AuScBaS3 (Cmcm) was studied in DFT-r2SCAN (remark: without LO-TO splitting), where its top zone-centre optical mode equals 330 cm-1. Substitutional Hf on the Ta site in RhV3Ta2 (P63/mmc) (1 out of 12) was studied in DFT (LDA), where its DOS within ~0.4 eV of EF equals 0.985 states/eV per atom. Hg substituting for Au in RhPt6Au (P4/mmm) (1 in 4) was studied in rMS-RPBEl (remark: doubtful: it includes the strain energy of another functional's geometry), where its ΔE_sub equals 0.08 eV. Within DFT-HSE06, the V2ZrB2 (100) surface (I4/mmm) (8.5 Å slab) is found to have a work function of 4.22 eV. Within DFT-HSE06, substitutional Te on the Si site in wurtz-stannite HgCu2SiS4 (1 out of 4) is found to have a theoretical widest band gap in the vicinity of the Fermi level of 1.518 eV and a theoretical energy separation between the highest filled and lowest empty states of 1.518 eV. wurtz-stannite CdAg2GeS4 was studied in DD-r2SCANH, where its theoretical widest band gap in the vicinity of the Fermi level equals 2.088 eV and its theoretical energy separation between the highest filled and lowest empty states equals 2.088 eV. Experiment gives CdAg2GeS4 (Pna21) a band gap of 2.32 eV (UV/vis/NIR diffuse reflectance). the MoTaN (101) surface (P4/nmm) (8.6 Å slab) was studied in optB88-vdW, where its work function equals 4.37 eV. In5Cu10B5Se18Br2 (P1) (pair arrangement: intermediate) was studied in optPBE-vdW, where its theoretical widest band gap in the vicinity of the Fermi level equals 0.620 eV and its theoretical energy separation between the highest filled and lowest empty states equals 0.620 eV. Sn4PdNiRu2Ta4 (I-4) was studied in DFT-PBEsol, where its longitudinal wave velocity of the polycrystalline aggregate equals 4.861 km/s, its polycrystalline transverse sound velocity equals 2.525 km/s and its Debye temperature from elastic constants equals 315.9 K. the ordered ZnS0.25Se0.5Te0.25 (11-20) surface (R3m) (4.0 Å slab) was studied in DFT-HSE06, where its theoretical min. direct gap equals 3.484 eV. Substitutional Si on the Ge site (12-fold site) in LaGe3 (R-3m) (11.1% Si doping) was studied in DFT-r2SCAN, where its DOS within ~0.4 eV of EF equals 0.399 states/eV per atom. Within DFT (LDA), the Ru5Nb2Ta (100) surface (Pbam) (8.1 Å slab) is found to have a DOS within ~0.2 eV of EF of 0.880 states/eV per atom. Within DFT-HSE06, a neutral N vacancy defect (next to 3 In, 1 Sc and 2 Y) in ordered YSc1.5In1.5N4 (Cmm2) (pure-element reservoirs, 32-atom supercell) (remark: doubtful: it includes the strain energy of another functional's geometry) is found to have an E_form of 2.34 eV. Within DFT-PBEsol, the BiScCa2O6 (010) surface (P21/c) (5.8 Å slab) is found to have a surface energy σ of 1.18 J/m². A neutral Al-on-Ga antisite in AlGa2In3Sb6 (P2) (24-atom host supercell) was studied in DFT-r2SCAN, where its average outward relaxation of the first-neighbor shell around the defect equals 0.008 Å and its maximum atomic displacement in the host lattice equals 0.009 Å. The (010) surface of Co2PtNi3 (Amm2) (5.1 Å film) was studied in optPBE-vdW, where its DOS within ~0.2 eV of EF equals 1.512 states/eV per atom, its spin polarisation near the Fermi level equals -78.64 % and its maximum site-projected spin moment equals 1.955 μB. Within DFT-r2SCAN, Ru6Ti5As (Immm) is found to have a unit-cell edge length a of 4.311 Å, a b-axis length of 6.098 Å, a c of 12.97 Å, a density of 8.970 g/cc, a mean NN distance of 2.634 Å and a min. internuclear distance of 2.632 Å. Within DFT-HSE06, VSnS4 (P21/c) is found to have a net spin moment of 0.23 μ_B/atom. Hg substituting for Ag (6-fold site) in AgTeO3 (P21/m) (1 in 8) was studied in DFT-r2SCAN, where its ΔE_sub equals 0.94 eV. ordered TiPtSe3.5Te0.5 (Pm) was studied in v2-sregTM, where its DOS within ~0.4 eV of EF equals 0.366 states/eV per atom. The (110) surface of NbRu2RhAl2 (P4mm) (8.6 Å film) was studied in DFT-PBEsol, where its DOS within ~0.2 eV of EF equals 0.608 states/eV per atom. Substitutional In on the Sb site in Sn3Sc10Sb3 (P31m) (1 out of 9) was studied in HISS, where its DOS within ~0.4 eV of EF equals 0.484 states/eV per atom. Within HISS, B3 BeS is found to have a theoretical VBM–CBM gap of 4.58 eV. When BeS (F-43m) is measured, the band gap is 5.5 eV. Within DFT-r2SCAN, a neutral Mo interstitial in MoVTa2C2 (P3m1) (24-atom host supercell) is found to have a DOS within ~0.4 eV of EF of 0.440 states/eV per atom. the ordered InSe0.5S0.5 (100) surface (P2/m) (18.5 Å slab) was studied in DFT-r2SCAN (remark: doubtful: it includes the strain energy of another functional's geometry), where its surface energy σ equals 0.76 J/m². Hf2TiGe2 (P4/mbm) was studied in DFT-r2SCAN, where its E_form equals -0.75 eV atom⁻¹. A neutral Ni-on-Se antisite (next to 2 Ni and 2 Pd) in NiPd2Se4 (Imma) (28-atom host supercell) was studied in DFT-PBEsol, where its DOS within ~0.4 eV of EF equals 0.564 states/eV per atom. Substitutional S on the Cl site (2-fold site) in PuK2Cl6 (C2/m) (1 out of 24) was studied in DFT-r2SCAN, where its total magnetic moment per cell equals 15 μB and its maximum site-projected spin moment equals 4.332 μB. Within DFT-PBEsol, a (100) film of CsHSe (about 10 Å thick (on the ordered crystal's own axes), with Na for the outermost Cs) is found to have a valence band maximum below the vacuum level of 4.92 eV. Substitutional Ca on the La site in Ni3RuLa2 (R-3m) (1 out of 8) was studied in DFT-r2SCAN, where its ΔE_sub equals 0.56 eV. beta-Y2NCl3 was studied in TPSS (remark: doubtful: it includes the strain energy of another functional's geometry), where its E_form equals -2.21 eV atom⁻¹. Cd substituting for Hg in Cu2HgSiS3Te (Cm) (1 in 4) was studied in B1WC, where its theoretical widest band gap in the vicinity of the Fermi level equals 1.325 eV and its theoretical energy separation between the highest filled and lowest empty states equals 1.325 eV.